Within DFT (r2SCAN), LiCrS2 (P-3m1) is found to have a theoretical direct gap E$_g$^dir of 1.97 eV.
Within r2SCAN+U, CoCrLa$_2$O$_6$ (R$\bar{3}$) is found to have a theoretical direct gap E$_g$^dir of 1.65 eV.
Within DFT (r2SCAN), N$_3$Sr$_2$V (C2/c) is found to have a theoretical direct gap E$_g$^dir of 1.87 eV.
O$_5$SSb (P$\bar{1}$) was studied in DFT (r2SCAN), where its theoretical direct gap E$_g$^dir equals 2.46 eV and its bandgap calculated with spin–orbit coupling (SOC) equals 2.34 eV.
Ba2O6SbYb (Fm-3m, no. 225) was studied in DFT (r2SCAN), where its theoretical direct gap E$_g$^dir equals 0.89 eV and its bandgap calculated with spin–orbit coupling (SOC) equals 0.63 eV.
Within DFT (r2SCAN), BaCuErS$_3$ (Cmcm) (remark: 4f levels left out) is found to have a theoretical direct gap E$_g$^dir of 1.57 eV.
Within r2SCAN+rVV10, AsBi$_2$S$_2$ (C2/m) is found to have a theoretical direct gap E$_g$^dir of 0.50 eV and a bandgap calculated with spin–orbit coupling (SOC) of 0.00 eV.
AsCa$_2$NZn (P2$_1$/m) was studied in DFT (r2SCAN), where its theoretical direct gap E$_g$^dir equals 1.40 eV.
simmonsite (AlF$_6$LiNa$_2$) was studied in DFT (r2SCAN), where its theoretical direct gap E$_g$^dir equals 8.56 eV.
La$_5$Mo$_2$O$_{12}$ (P1) was studied in r2SCAN+U, where its theoretical direct gap E$_g$^dir equals 1.52 eV.
Within r2SCAN+rVV10, CsGdTe4 (P4/nbm) is found to have a theoretical direct gap E$_g$^dir of 0.62 eV and a bandgap calculated with spin–orbit coupling (SOC) of 0.43 eV.
mullite-type LaMn$_2$O$_5$ was studied in r2SCAN+U, where its theoretical direct gap E$_g$^dir equals 1.93 eV.
O$_2$Sb (Pna2$_1$) was studied in DFT (r2SCAN), where its theoretical direct gap E$_g$^dir equals 2.65 eV and its bandgap calculated with spin–orbit coupling (SOC) equals 2.62 eV. In experiments on it, the band gap is 3.26 eV (powder, UV-vis absorption at room temperature).
Within DFT (r2SCAN), ilmenite NaO$_3$Sb (R$\bar{3}$) is found to have a theoretical direct gap E$_g$^dir of 3.78 eV and a bandgap calculated with spin–orbit coupling (SOC) of 3.62 eV. In the lab, it shows a band gap of 3.6 eV (ilmenite).
orthorhombic Li$_2$NiO$_2$ was studied in r2SCAN+U, where its theoretical direct gap E$_g$^dir equals 2.59 eV.
Within DFT (r2SCAN), CaCuSF (P4/nmm) is found to have a theoretical direct gap E$_g$^dir of 2.09 eV.